DFT results

MACE-MPA-0 (machine-learned potential) predicts that Ir3NiSi8 [Pmmm] has a V/N of 15.1 Å³ per atom.
DFT (PBEsol) predicts that TiPtPd2Si4 [Pm] has a V/N of 14.7 Å³ per atom.
DFT (PBE) predicts that CrCaO$_{2}$ [P4/mmm] has a V/N of 12.2 Å³ per atom.
PET-OMat-S (machine-learned potential) predicts that Ga$_{2}$IrMn [P4/mmm] (-1% uniaxial deformation along [100]) has a V/N of 14.1 Å³ per atom.
DFT (PBE) predicts that hcp Pd [P63/mmc] has a V/N of 15.4 Å³ per atom. In the lab, Pd (Fm-3m) shows a volume of 14.71 Å³/atom (diffraction).
DFT (PBEsol) gives In2Al2As3P [R3m] a V/N of 24.8 Å³ per atom.
r2SCAN meta-GGA gives tribarium tungstate [Fm$\bar{3}$m] a V/N of 17.4 Å³ per atom.
DFT (PBEsol) predicts that Si7Ge [P-43m] (+2.4% biaxial strain in the (001) plane) has a V/N of 20.9 Å³ per atom.